Simulation summary

Task: estimate the AM05+SOC result for Mg<sub>4</sub>TiAg (P4/mmm).
Answer: volume 19.5 Å³ per atom

Q: What does WC give for LaCu<sub>4</sub>In (F-43m)?
A: The volume is 16.2 Å³ per atom.

Q: What does GGA-PBEsol give for La<sub>2</sub>ZnAl<sub>3</sub> (R-3m)?
A: The volume is 21.3 Å³ per atom.

Q: What does PET-OMAD-S (machine-learned potential) give for Ti<sub>2</sub>MoAl (P4<sub>2</sub>/mmc)?
A: The volume is 15.5 Å³ per atom.

Task: estimate the GGA-PBEsol result for AgSc2AsSe2 (I-4m2).
Answer: volume 26.8 Å³ per atom

Task: estimate the HSE12 result for NbCuNi6 (Cmmm).
Answer: volume 11.3 Å³ per atom

Q: What does optB86b-vdW give for Sn<sub>3</sub>Ge<sub>3</sub>S<sub>2</sub>Se<sub>2</sub>Te<sub>2</sub> (Cm)?
A: The volume is 26.0 Å³ per atom.

Q: What does r2SCAN+D3(BJ) give for CN2OS2 (P212121) (at 1 GPa)?
A: The volume is 16.2 Å³ per atom.

Task: estimate the r²SCAN result for ordered Sc<sub>2</sub>Se<sub>2.5</sub>S<sub>0.5</sub> (Pm).
Answer: volume 24.3 Å³ per atom

Task: estimate the vdW-DF3-opt2 result for Ir<sub>4</sub>PdAuZn<sub>6</sub> (I4/mmm).
Answer: volume 13.9 Å³ per atom

Q: What does PET-OMat-S (machine-learned potential) give for NbPtNi<sub>4</sub> (F-43m)?
A: The volume is 12.5 Å³ per atom.

Task: estimate the MACE-MPA-0+D3(BJ) (machine-learned potential) result for PbAsO2I (Cmcm).
Answer: volume 20.6 Å³ per atom

Task: estimate the PET-OMAD-S (machine-learned potential) result for Na<sub>3</sub>BiSe<sub>4</sub> (Cmmm).
Answer: volume 25.1 Å³ per atom

Task: estimate the rev-vdW-DF2 result for LiScNiSi (F-43m) (+2.4% equibiaxial strain in (001)).
Answer: volume 13.5 Å³ per atom

Task: estimate the vdW-DF-cx result for AlB2N3 (Cm) (-2% uniaxial strain along [100]).
Answer: volume 8.6 Å³ per atom

Task: estimate the GGA-PBEsol result for Y<sub>4</sub>AgZn (P4/mmm).
Answer: volume 25.5 Å³ per atom

Q: What does DFT-LDA give for SnBr<sub>2</sub> (C2/m) (at a pressure of 8 GPa)?
A: The volume is 24.4 Å³ per atom.

Task: estimate the DFT-LDA result for TlSiS<sub>3</sub> (P-31m).
Answer: volume 21.3 Å³ per atom

Task: estimate the HISS result for KLi2F3 (Immm) (-0.8% biaxial strain in the (010) plane).
Answer: volume 11.4 Å³ per atom

Task: estimate the SCAN result for hcp V (P6<sub>3</sub>/mmc).
Answer: volume 13.5 Å³ per atom
As measured, V (Im-3m) has a volume of 13.86 Å³/atom (diffraction).

Task: estimate the rev-vdW-DF2 result for BaSrBiBr (R-3m).
Answer: volume 43.2 Å³ per atom

Q: What does GGA-PBEsol give for Sr<sub>3</sub>V<sub>2</sub>O<sub>8</sub> (R-3m) (-3% equibiaxial strain in (10-10))?
A: The volume is 13.4 Å³ per atom.
Experiment gives unstrained Sr3V2O8 (R-3m) a volume of 14.10 Å³/atom (diffraction).

Task: estimate the DFT-LDA result for K2Pb2S3 (C2/m).
Answer: volume 30.8 Å³ per atom

Q: What does DFT-LDA give for SnPbZn<sub>2</sub>SeTe<sub>3</sub> (Pm)?
A: The volume is 29.2 Å³ per atom.